DFT results

Task: estimate the HSE06+D3 result for GaS (R-3m) ((10-10) in-plane biaxial strain of +2%).
Answer: calculated band gap 2.57 eV
Measurements on GaS (3-layer polytype, R-3m) find a band gap of 2.55 eV (film, room-temperature photoluminescence).

Task: estimate the r2SCAN meta-GGA result for In2Ag3 (P-3m1).
Answer: volume 21.1 Å³ per atom

Q: What does OFR2 give for NbMnNi2 (I4/mmm)?
A: The density of states within about 0.2 eV of the Fermi level is 0.707 states/eV per atom, the mean Fermi velocity is 3.650 10⁵ m/s, the spin polarisation near the Fermi level is -46.63 % and the largest spin moment on one atom is 2.583 μB.

Q: What does LAK give for SrCaMgH6 (P3m1)?
A: The volume is 11.4 Å³ per atom.

Task: estimate the GFN1-xTB (tight binding) result for C3Si7 (Cm) ((001) in-plane biaxial strain of +0.8%).
Answer: density of states within about 0.2 eV of the Fermi level 0.049 states/eV per atom, energy relative to the unstrained cell 1.438 meV/atom and mean in-plane stress, positive in tension 2.004 GPa

Task: estimate the BEEF-vdW result for MoCu3 (Pmmn).
Answer: density of states within about 0.4 eV of the Fermi level 0.921 states/eV per atom

Q: What does r²SCAN+D4 give for GaSCl (Amm2) ((001) in-plane biaxial strain of +1.5%)?
A: The volume is 26.6 Å³ per atom.

Q: What does TM give for ZnCd2PbSe4 (P1)?
A: The hole mass (harmonic mean over directions) is 0.746 m_e.

Q: What does HSE06+D3(BJ) give for C18H14O2Se2 (P-1) (under biaxial strain of +1.5% in the (010) plane, other dimensions fixed) (remark: doubtful)?
A: The hole mass (harmonic mean over directions) is 1.605 m_e.

Q: What does HSE06 hybrid DFT give for In4Ga3P3As4 (R3m) (at 4.5 GPa)?
A: The calculated smallest direct gap is 1.010 eV.

Task: estimate the r2SCAN meta-GGA result for Pb6SnSi (Amm2).
Answer: calculated band gap 0.00 eV

Q: What does DFT (PBEsol) give for Zr3N (P6_322) (constrained to the Ti3N lattice)?
A: The density of states within about 0.2 eV of the Fermi level is 1.005 states/eV per atom.